DFT results

Measurements on unstrained VC0.5 (alloy, orthorhombic, Pbcn) find a band gap of 0 eV (a metal, no gap). CV₂ (P3̄m1, trigonal) (+3.6% shear strain between [0001] and [1-100]) was studied in MS0, where its calculated band gap equals 0.00 eV.

Within TM, InAlMgS₄ (P222, orthorhombic) is found to have a volume of 22.9 Å³/atom.

Measurements on GaP (F-43m) find a thermal conductivity of 100 W/(m K) (300 K). gallium(III) phosphide was studied in PET-OMAD-S (machine-learned potential), where its mean lattice thermal conductivity at 300 K equals 98.26 W/(m K) and its mean lattice thermal conductivity at 300 K with a single isotope of each element equals 109.8 W/(m K).

Ga2PSb (C2/m) was studied in HSE12s, where its calculated band gap equals 0.00 eV.

AcLi₂NaP₂ (P3̄m1, trigonal) (-3% biaxial strain in the (0001) plane) was studied in PBEsol (remark: doubtful), where its static dielectric constant equals 25.1.

Cd₄As₃P₅ (P2, monoclinic) was studied in LDA, where its formation energy equals -0.06 eV/atom.

MgAcGeBr (R-3m) (at 0.5 GPa) was studied in DD-PBE0, where its calculated smallest direct gap equals 1.599 eV.

Within OFR2, InZrSc (Cmcm, orthorhombic) is found to have a density of states within about 0.4 eV of the Fermi level of 1.185 states/eV per atom.